DFT results

With r²SCAN, we obtain for Hf2Co (Pnma) a plasma frequency of 3.05 eV, a root-mean-square Fermi velocity of 2.95 ×10⁵ m/s, a figure of merit ρ_0λ of 17.5 ×10⁻¹⁶ Ω m², a lowest Drude plasma frequency of 2.50 eV, a largest principal plasma frequency of 3.37 eV and a best-axis ρλ of 15.0 ×10⁻¹⁶ Ω m². With r²SCAN+rVV10, we obtain for AgBiIn₃ (P2₁/m) a plasma frequency of 5.75 eV, a root-mean-square Fermi velocity of 8.99 ×10⁵ m/s, a figure of merit ρ_0λ of 14.4 ×10⁻¹⁶ Ω m², a lowest Drude plasma frequency of 4.62 eV, a largest principal plasma frequency of 6.58 eV and a best-axis ρλ of 11.4 ×10⁻¹⁶ Ω m². With r²SCAN, we obtain for AgSe₃Y₄ (Cmmm) a plasma frequency of 3.10 eV, a root-mean-square Fermi velocity of 3.71 ×10⁵ m/s, a figure of merit ρ_0λ of 21.2 ×10⁻¹⁶ Ω m², a lowest Drude plasma frequency of 2.91 eV, a largest principal plasma frequency of 3.38 eV and a best-axis ρλ of 18.7 ×10⁻¹⁶ Ω m². With r²SCAN, we obtain for Nb₂SbTa (P4₂/mmc) a plasma frequency of 2.42 eV, a root-mean-square Fermi velocity of 3.65 ×10⁵ m/s, a figure of merit ρ_0λ of 32.0 ×10⁻¹⁶ Ω m², a lowest Drude plasma frequency of 2.39 eV, a largest principal plasma frequency of 2.44 eV and a best-axis ρλ of 31.4 ×10⁻¹⁶ Ω m². Calculations on Heusler Ru2MnSi (Fm-3m) with r²SCAN yield a plasma frequency of 3.88 eV, a root-mean-square Fermi velocity of 3.86 ×10⁵ m/s and a figure of merit ρ_0λ of 13.4 ×10⁻¹⁶ Ω m². Calculations on Cu₄Sr₃Zn₄ (Immm) with r²SCAN yield a plasma frequency of 4.75 eV, a root-mean-square Fermi velocity of 5.93 ×10⁵ m/s, a figure of merit ρ_0λ of 14.0 ×10⁻¹⁶ Ω m², a lowest Drude plasma frequency of 4.47 eV, a largest principal plasma frequency of 5.08 eV and a best-axis ρλ of 12.1 ×10⁻¹⁶ Ω m². With r²SCAN, we obtain for antiperovskite NNi₃Zn a plasma frequency of 3.74 eV, a root-mean-square Fermi velocity of 3.47 ×10⁵ m/s and a figure of merit ρ_0λ of 12.8 ×10⁻¹⁶ Ω m². Calculations on Pd2Pt3Cu2 (C2/m) with r²SCAN yield a plasma frequency of 4.55 eV, a root-mean-square Fermi velocity of 3.56 ×10⁵ m/s, a figure of merit ρ_0λ of 9.87 ×10⁻¹⁶ Ω m², a lowest Drude plasma frequency of 3.29 eV, a largest principal plasma frequency of 6.19 eV and a best-axis ρλ of 5.72 ×10⁻¹⁶ Ω m². Calculations on Co₅CuGa₆ (P2/m) with r²SCAN yield a plasma frequency of 3.35 eV, a root-mean-square Fermi velocity of 4.02 ×10⁵ m/s, a figure of merit ρ_0λ of 19.5 ×10⁻¹⁶ Ω m², a lowest Drude plasma frequency of 2.57 eV, a largest principal plasma frequency of 3.82 eV and a best-axis ρλ of 14.4 ×10⁻¹⁶ Ω m². With r²SCAN, we obtain for LaNi₂PSb (P4/nmm) a plasma frequency of 3.38 eV, a root-mean-square Fermi velocity of 4.58 ×10⁵ m/s, a figure of merit ρ_0λ of 20.6 ×10⁻¹⁶ Ω m², a lowest Drude plasma frequency of 2.25 eV, a largest principal plasma frequency of 3.83 eV and a best-axis ρλ of 16.0 ×10⁻¹⁶ Ω m². Calculations on GaLa₆Te₅ (C2/m) with r²SCAN+rVV10 yield a plasma frequency of 3.32 eV, a root-mean-square Fermi velocity of 5.41 ×10⁵ m/s, a figure of merit ρ_0λ of 24.8 ×10⁻¹⁶ Ω m², a lowest Drude plasma frequency of 3.27 eV, a largest principal plasma frequency of 3.36 eV and a best-axis ρλ of 23.9 ×10⁻¹⁶ Ω m². Calculations on Au₄Ge₃La₂Sn (P4̄m2) with r²SCAN yield a plasma frequency of 3.94 eV, a root-mean-square Fermi velocity of 5.68 ×10⁵ m/s, a figure of merit ρ_0λ of 19.5 ×10⁻¹⁶ Ω m², a lowest Drude plasma frequency of 3.15 eV, a largest principal plasma frequency of 4.28 eV and a best-axis ρλ of 16.6 ×10⁻¹⁶ Ω m². Calculations on AsC₂Nb₄Si (P6̄m2) with r²SCAN yield a plasma frequency of 4.11 eV, a root-mean-square Fermi velocity of 5.57 ×10⁵ m/s, a figure of merit ρ_0λ of 17.1 ×10⁻¹⁶ Ω m², a lowest Drude plasma frequency of 3.88 eV, a largest principal plasma frequency of 4.52 eV and a best-axis ρλ of 13.8 ×10⁻¹⁶ Ω m². With r²SCAN, we obtain for Nb (P6₃/mmc) a plasma frequency of 3.02 eV, a root-mean-square Fermi velocity of 2.96 ×10⁵ m/s, a figure of merit ρ_0λ of 18.6 ×10⁻¹⁶ Ω m², a lowest Drude plasma frequency of 2.73 eV, a largest principal plasma frequency of 3.15 eV and a best-axis ρλ of 17.4 ×10⁻¹⁶ Ω m². When Nb (Im-3m) is measured, the plasma energy is 7.21 eV (from infrared Drude fit, optical) and the product of resistivity and mean free path is 3.72 10⁻¹⁶ Ω m² (the material constant of Mayadas et al.). Calculations on In₃La₂SnTe₆ (C2/m) with r²SCAN+rVV10 yield a plasma frequency of 1.91 eV, a root-mean-square Fermi velocity of 3.47 ×10⁵ m/s, a figure of merit ρ_0λ of 52.7 ×10⁻¹⁶ Ω m², a lowest Drude plasma frequency of 1.31 eV, a largest principal plasma frequency of 2.18 eV and a best-axis ρλ of 43.1 ×10⁻¹⁶ Ω m². Calculations on MgZr5P6 (C2/m) with r²SCAN yield a plasma frequency of 4.33 eV, a root-mean-square Fermi velocity of 6.35 ×10⁵ m/s, a figure of merit ρ_0λ of 17.4 ×10⁻¹⁶ Ω m², a lowest Drude plasma frequency of 3.62 eV, a largest principal plasma frequency of 4.94 eV and a best-axis ρλ of 13.8 ×10⁻¹⁶ Ω m².